{"formula": "ordered Cd0.5Zn0.5Te (11-20)", "sg": "P3m1", "case": "4.5-Å-thick slab", "xc": "HSE06@PBE", "calculated direct gap Eg,dir [eV]": 3.107}
{"formula": "ordered In0.5Ga0.5P", "sg": "Pm", "case": "C atom occupying a P lattice site (CP) (site 4 of 6), 1 out of 12", "xc": "PBEsol", "cell length a [Å]": 6.809, "unit cell dimension b [Å]": 3.943, "c [Å]": 9.741, "avg. dopant–NN distance (4 neighbors) [Å]": 2.109, "relative change in volume per atom [%]": -3.874}
{"formula": "BP", "sg": "P-6m2", "case": "sheet, 3 layers", "xc": "HSE06@PBE", "calculated direct gap Eg,dir [eV]": 1.231, "experiment": "BP (F-43m): smallest direct gap = 4.25 eV (film, photo- and electroreflectance)"}
{"formula": "titanium orthosilicate (TiSiO4)", "sg": "F-43m", "xc": "r2SCAN", "remark": "doubtful", "hole effective mass (harmonic mean over directions) [m0]": 1.651}
{"formula": "cristobalite silicon dioxide (001)", "sg": "P41212", "case": "5.2-Å-thick slab", "xc": "LDA", "IP [eV]": 8.02, "experiment": "SiO2 (amorphous): ionisation energy = 9.4 eV"}
{"formula": "Pd2Ga (001)", "sg": "Pnma", "case": "7.8-Å-thick slab", "xc": "PBEsol", "work function φ [eV]": 4.60}
{"formula": "ordered Hf0.25Zr0.75PtGe", "sg": "P-43m", "xc": "PBEsol", "V/N [Å3/atom]": 19.1}
{"formula": "2H graphite (carbon)", "case": "2D form, 5-layer stack", "xc": "LDA", "work function φ [eV]": 4.53, "experiment": "C (graphene, P63/mmc): work function = 4.6 eV (monolayer)"}
{"formula": "Bi2Sb4Se3Te6", "sg": "C2/m", "xc": "r²SCAN+D4", "remark": "doubtful: it includes the strain energy of another functional's geometry", "E_form [eV/atom]": -0.24}
{"formula": "sodium carbide (NaC)", "sg": "I41/acd", "case": "(110)-oriented surface, 12.0-Å-thick slab", "xc": "HSE06@PBE", "EA [eV]": 1.43}
{"formula": "B2 CoAl", "sg": "Pm-3m", "xc": "PBE", "remark": "doubtful", "density of states within about 0.4 eV of the Fermi energy [states/eV per atom]": 0.428}
{"formula": "ordered Ga0.2Al0.8As0.2Sb0.8", "sg": "P1", "xc": "PBE", "remark": "doubtful: it relaxed to a cell whose proportions differ from the given one's by over 8%", "polycrystalline longitudinal sound velocity [km/s]": 4.649, "polycrystalline transverse sound velocity [km/s]": 2.680, "θD^el [K]": 289.2}